DFT results

NaRb3Se2 (No. 72) / r²SCAN+rVV10 / volume: 35.7 Å³ per atom
SnMoHf (No. 107) / r2SCAN meta-GGA / volume: 19.2 Å³ per atom
MnSb2Se4 (No. 12) / r²SCAN+rVV10 / volume: 26.1 Å³ per atom
Zn3Au2Ca (No. 191) / r2SCAN meta-GGA / volume: 18.8 Å³ per atom
Al2GaAg (No. 166) / r2SCAN meta-GGA / volume: 16.6 Å³ per atom
Tl2ZnSiSe4 (I-42m) / r²SCAN+rVV10 / volume: 25.5 Å³ per atom
Ca2LaNi6Pt3 (R-3m) / r2SCAN meta-GGA / volume: 16.1 Å³ per atom
Na4Al3CrP8O28 (No. 1) / r²SCAN+U / volume: 11.0 Å³ per atom
calcium zirconium trioxide (CaZrO3) (No. 63) / r2SCAN meta-GGA / volume: 12.6 Å³ per atom; vs measured: CaZrO3 (Pm-3m): volume 12.99 Å³/atom (diffraction)
Ga12CuY3 (No. 123) / r2SCAN meta-GGA / volume: 18.3 Å³ per atom
UCe2P3 (No. 164) / r²SCAN+rVV10 / volume: 24.6 Å³ per atom
UMgCsSe3 (No. 11) / r²SCAN+rVV10 / volume: 33.9 Å³ per atom
AgAuGa2Se4 (I-4) / r²SCAN+rVV10 / volume: 24.3 Å³ per atom
Ca3Si2O6(OH)2·2H2O (No. 9) / r2SCAN meta-GGA / volume: 10.2 Å³ per atom; vs measured: volume 10.23 Å³/atom (diffraction)
FeAcIO6 (No. 149) / r2SCAN meta-GGA / volume: 14.5 Å³ per atom
C13H13N4O7P (No. 2) / r²SCAN+rVV10 / volume: 9.6 Å³ per atom